Task: estimate the SevenNet-l3i5 (machine-learned potential) result for orthorhombic ZrTaC₂ in Pmm2, no. 25 (-2.25% (001) biaxial strain, out-of-plane dimension fixed).
Answer: energy relative to the unstrained cell 25.72 meV/atom and mean in-plane stress, positive in tension -15.87 GPa

Task: estimate the PBEsol result for a 2D form of SiV₂MoO₁₀ (uniaxially strained in-plane by +0.75%, normal to a shortest lattice vector).
Answer: mean distance to the nearest neighbour 1.668 Å, height between the outermost atoms 6.005 Å, shortest distance from Si to its first shell of neighbours 1.658 Å, longest distance from Si to its first shell of neighbours 1.659 Å and transverse strain in the plane 0.095 %

In the lab, CoSbS (Pbca) shows a band gap of 0.69 eV (undoped, from high-temperature resistivity, Arrhenius fit of resistivity).
Q: What does PBE0 give for cubic CoSbS in P2₁3, no. 198?
A: The computed smallest direct gap is 2.323 eV.

Task: estimate the PET-MAD-S 1.6 (machine-learned potential) result for monoclinic GaAl₆SbAs₆ in Cm, no. 8.
Answer: elastic Debye temperature 353.1 K

Q: What does MACE-MPA-0 (machine-learned potential) give for orthorhombic Si₄CGe₃ in Amm2, no. 38 (uniaxial strain ∥ [010]: -1%)?
A: The volume is 18 Å³ per atom.

Task: estimate the PBE0 result for Ca6As2Cl3Br3 in Pmmm.
Answer: computed smallest direct gap 3.213 eV

Measurements on CdS (F-43m) find a band gap of 2.5 eV.
Q: What does HSE06 give for zinc-blende CdS?
A: The computed smallest direct gap is 1.752 eV.

Task: estimate the PBE+D3(BJ) result for rhombohedral MgCuO₂ in R-3m, no. 166.
Answer: net magnetic moment 0.2 μB per atom

Q: What does PBEsol give for rhombohedral In₂Al₃Sb₂As₃ in R3m, no. 160 (under an applied pressure of 2 GPa)?
A: The volume is 26 Å³ per atom.

Task: estimate the PET-OMAD-S+D3(BJ) (machine-learned potential) result for trigonal Cd₂STe in P3m1, no. 156 (uniaxial strain ∥ [11-20]: -1%).
Answer: energy relative to the unstrained cell 0.349 meV/atom and uniaxial stress, positive in tension -0.404 GPa

Task: estimate the SevenNet-0 (machine-learned potential) result for orthorhombic Gd₂TiN₃ in Immm, no. 71.
Answer: volume 13 Å³ per atom

Task: estimate the CHGNet 0.3.0 (machine-learned potential) result for hexagonal Nb₂CO in P-6m2, no. 187.
Answer: volume 12 Å³ per atom

Q: What does LDA give for trigonal CuBiPCl in P3m1, no. 156 (remark: doubtful: the cell is unstable against strain in DFT)?
A: The bulk modulus is 56 GPa.

Task: estimate the MACE-MPA-0 (machine-learned potential) result for Sr3SiSe in P3m1 (remark: without LO-TO splitting).
Answer: highest zone-center phonon frequency 239 cm⁻¹

Task: estimate the PBEsol result for hexagonal YC₂ in P6/mmm, no. 191 (lattice parameters set to YB₂ values) (remark: doubtful).
Answer: mean Fermi velocity 6.528 10⁵ m/s

Q: What does PET-OMat-S (machine-learned potential) give for orthorhombic MnFePdNi in Pmm2, no. 25?
A: The volume is 13 Å³ per atom.